First-principles data

When InAs (F-43m) is measured, the volume is 27.79 Å³/atom (diffraction).
Q: What does LDA give for wurtzite InAs in P63mc?
A: The atomic volume is 27.2 Å³ per atom.

Task: estimate the GGA-PBEsol result for Sr2LaNi in P4mm (on the lattice of Ca2LaNi).
Answer: N(E) within ~0.2 eV of EF 0.884 states/eV per atom, average Fermi velocity 2.551 10⁵ m/s, ħω_p (directional average) 2.533 eV, in-plane Drude plasma frequency 2.707 eV, c-axis Drude plasma frequency 2.143 eV and direction-averaged ρλ 21.57 10⁻¹⁶ Ω m²

Task: estimate the r²SCAN result for Hg4SSeTe2 in No. 160 (lattice parameters set to Cd4SSeTe2 values).
Answer: N(E) within ~0.2 eV of EF 0.048 states/eV per atom

Task: estimate the GGA-PBEsol result for InGa5P6 in P3m1.
Answer: K0 80 GPa

Q: What does WC give for Pb2MgSSe2 in No. 44?
A: The atomic volume is 25.4 Å³ per atom.

Q: What does r²SCAN give for Li2InRhO4 in No. 10?
A: The atomic volume is 10.1 Å³ per atom.

Task: estimate the SevenNet-l3i5+D3(BJ) (machine-learned potential) result for Ca4MgTe3S2 in No. 44.
Answer: heat of formation -1.72 eV atom⁻¹

Q: What does GGA-PBEsol give for SrCaNI in P-3m1?
A: The static εr is 15.4.

Q: What does GGA-PBEsol give for PdPtAu2Cu2In2 in No. 21?
A: The theoretical density is 13.90 g/cm^3, the mean nearest-neighbour distance is 2.805 angstrom, the a is 5.625 angstrom, the unit-cell edge length b is 7.934 angstrom, the lattice parameter c is 5.631 angstrom and the mean bond length at the Pt site for 12-fold coordination is 2.811 angstrom.

Q: What does r²SCAN+SOC give for BeZn3STe3 in No. 160?
A: The hole effective mass (harmonic mean over directions) is 0.238 m₀.

Task: estimate the r²SCAN+SOC result for AgHg2Ga in No. 160.
Answer: N(E) within ~0.2 eV of EF 0.304 states/eV per atom and average Fermi velocity 9.090 10⁵ m/s

Q: What does PET-OMat-S (machine-learned potential) give for Sr2ZrFeO6 in No. 225 (remark: without LO-TO splitting)?
A: The maximum zone-center phonon frequency (no LO-TO splitting) is 804 1/cm.

Task: estimate the optB88-vdW result for Ru5Ga in Cmmm.
Answer: calculated E_gap 0.00 eV

Task: estimate the r²SCAN+D3(BJ)-ATM result for MgCdInBi in Pmmm (remark: doubtful).
Answer: mixing energy relative to Mg2InBi and Cd2InBi in the P4/mmm structure -14.46 meV/atom

Task: estimate the SevenNet-0 (machine-learned potential) result for Ti2Nb3 in No. 166.
Answer: lowest ω_opt(Γ) (< 0 if imaginary) 89.04 1/cm

Task: estimate the r²SCAN result for In3GaNAs3 in No. 156.
Answer: calculated E_gap 0.00 eV

Q: What does GGA-PBEsol give for RbNaMg2As2 in P4mm?
A: The atomic volume is 26.4 Å³ per atom.

Q: What does LDA+SOC give for BaCaAg2As2 in No. 164 (under biaxial strain of +1% in the (11-20) plane)?
A: The strain energy per atom is 1.615 meV/atom and the average in-plane stress (σxx + σyy)/2 (tensile > 0) is 1.104 GPa.

Task: estimate the r²SCAN result for RuCu3Al4 in No. 123.
Answer: lowest ω_opt(Γ) (< 0 if imaginary) 101.5 1/cm

Q: What does HSEsol give for MoMnFeAl in No. 99 (under biaxial strain of +3.6% in the (100) plane)?
A: The atomic volume is 12.7 Å³ per atom.

Q: What does r²SCAN give for CoZnSn2O6 in No. 146?
A: The largest local magnetic moment (spin contribution) is 2.634 Bohr magnetons.

Q: What does HLE17 give for ordered Mg0.75Hg0.25O in No. 12?
A: The hole effective mass (harmonic mean over directions) is 1.391 m₀.

Q: What does WC give for CaAg2Te2 in No. 164?
A: The lowest ω_opt(Γ) (< 0 if imaginary) is 46.63 1/cm.

Task: estimate the GGA-PBEsol result for Mg2CdS2Se in Cmc21 (remark: without LO-TO splitting).
Answer: maximum zone-center phonon frequency (no LO-TO splitting) 342 1/cm